Calculated properties

Task: estimate the rSCAN result for Sr2NCl in R-3m.
Answer: calculated lowest direct bandgap 2.228 eV

Task: estimate the vdW-DF-C09 result for SnBr2 in Pnma, #62 (-2.4% isotropic strain within the (001) plane).
Answer: calculated lowest direct bandgap 2.219 eV
Measurements on unstrained SnBr2 (Pnma) find a band gap of 3.4 eV (powder, 300 K, diffuse reflectance).

Q: What does GFN1-xTB (tight binding) give for HfSi5C6 in Pm, #6?
A: The calculated lowest direct bandgap is 1.381 eV.

Q: What does HSE03 give for GaB3N2P2 in P-6m2, #187?
A: The calculated lowest direct bandgap is 0.986 eV.

Task: estimate the B3LYP result for 3C-SiC.
Answer: calculated lowest direct bandgap 6.434 eV
Measurements on SiC (F-43m) find a smallest direct gap of 6.0 eV (cubic, 300 K).

Q: What does GW (G0W0@PBE) give for ordered Sc0.5Al0.5N in P4/mmm, #123 ([100]–[001] shear strain: +1.5%)?
A: The calculated lowest direct bandgap is 1.774 eV.

Q: What does GW (G0W0@PBEsol) give for Ca2NH in P-3m1, #164?
A: The calculated lowest direct bandgap is 2.635 eV.

Q: What does r2SCANh give for MgCd5S3Te3 in Pm, #6?
A: The calculated lowest direct bandgap is 1.610 eV.

Q: What does GW (G0W0@PBE) give for ordered Sn0.5Ge0.5O in P4mm, #99?
A: The calculated lowest direct bandgap is 2.614 eV.

Q: What does HSE06@PBE give for ordered Ge1.5Si1.5N4 in Pm, #6 (+2.4% biaxial strain parallel to (100), zero out-of-plane strain)?
A: The calculated lowest direct bandgap is 4.001 eV.

Task: estimate the GW (G0W0@PBE) result for ordered Zr0.5Ti0.5CoBi in P-4m2, #115.
Answer: calculated lowest direct bandgap 1.390 eV

Q: What does HSE06+D3(BJ) give for Cs2CuInBr6 in Fm-3m?
A: The calculated lowest direct bandgap is 0.395 eV.

Task: estimate the DFT-LDA result for Al3As2Bi in P3m1, #156 (keeping the Al3As2Sb lattice) (remark: doubtful: the gap is so narrow that the bands may be crossed or inverted).
Answer: calculated lowest direct bandgap 0.144 eV

Q: What does HSE06@PBE give for zinc-blende ZnS in F-43m (at 3 GPa)?
A: The calculated lowest direct bandgap is 3.341 eV.
Measurements on ZnS (sphalerite, F-43m) at ambient pressure find a band gap of 3.6 eV (at Γ).

Task: estimate the HSEsol result for c-ZrO2.
Answer: calculated lowest direct bandgap 5.381 eV
When ZrO2 (monoclinic, P21/c) is measured, the smallest direct gap is 5.3 eV (electron energy loss spectroscopy).

Q: What does revTPSS give for ordered Al0.5Ga0.5F3 in R-3, #148 (+2.25% biaxial strain parallel to (0001), zero out-of-plane strain)?
A: The calculated lowest direct bandgap is 5.808 eV.

Q: What does DFT (PBE) give for Ga2AlBAs4 in Pm?
A: The calculated lowest direct bandgap is 0.605 eV.

Q: What does SCAN give for ordered Si0.5Ge0.5O2 in Cmmm, #65 (keeping the TiGeO4 lattice)?
A: The calculated lowest direct bandgap is 1.924 eV.

Task: estimate the PBE+D3(BJ) result for SnCdO2 in P4/nmm, #129.
Answer: calculated lowest direct bandgap 1.325 eV

Task: estimate the HSE03 result for rock salt RbH in Fm-3m, #225.
Answer: calculated lowest direct bandgap 3.627 eV
Measurements on RbH (Fm-3m) find an optical gap of 4.91 eV (at an unstated temperature, by optical transmission).

Task: estimate the PBEsol+D3(BJ) result for LuAgPF in R3m, #160.
Answer: calculated lowest direct bandgap 0.637 eV

Q: What does WC give for Zr2HfO6 in P-3m1, #164?
A: The calculated lowest direct bandgap is 3.673 eV.

Task: estimate the PBE0@PBE result for tetragonal BaO2 in I4/mmm.
Answer: calculated lowest direct bandgap 4.659 eV

Q: What does HSEsol give for Ga3PAs2 in I-4m2?
A: The calculated lowest direct bandgap is 1.377 eV.

Task: estimate the HSE06@PBE result for tetragonal SrC2 in I4/mmm (+1% uniaxial strain along [001]).
Answer: calculated lowest direct bandgap 3.742 eV

Q: What does hybrid DFT (HSE06) give for CuGaAsBr in I212121, #24 ([100]–[010] shear strain: +1.12%)?
A: The calculated lowest direct bandgap is 1.169 eV.

Task: estimate the GW (G0W0@PBE) result for wurtzite GaN in P63mc (-0.75% biaxial strain in the (0001) plane).
Answer: calculated lowest direct bandgap 2.970 eV
As measured, unstrained GaN (2H, P63mc) has a band gap of 3.39 eV (direct).

Task: estimate the PBE0@PBE result for SnSSe in R3m, #160 (-0.8% [1-100] uniaxial strain).
Answer: calculated lowest direct bandgap 1.880 eV

Q: What does hybrid DFT (HSE06) give for GeBiSb3Te7 in P3m1, #156 (remark: doubtful: the step to a band edge, which was taken from another method's bands, may not hold here)?
A: The calculated lowest direct bandgap is 0.386 eV.

Q: What does DFT-LDA give for SrCd2P2 in P-3m1, #164?
A: The calculated lowest direct bandgap is 0.514 eV.
Experimentally, it has a band gap of 1.29 eV (a direct gap, at 298 K, by photoluminescence, on a powder).

Q: What does GW (G0W0@PBE) give for ordered Sn0.25Si0.75C in P3m1, #156 (+3% biaxial strain parallel to (0001), zero out-of-plane strain)?
A: The calculated lowest direct bandgap is 3.476 eV.

Task: estimate the PBEsol0 result for LiScO2 in P3m1, #156 (keeping the LiAlO2 lattice).
Answer: calculated lowest direct bandgap 5.979 eV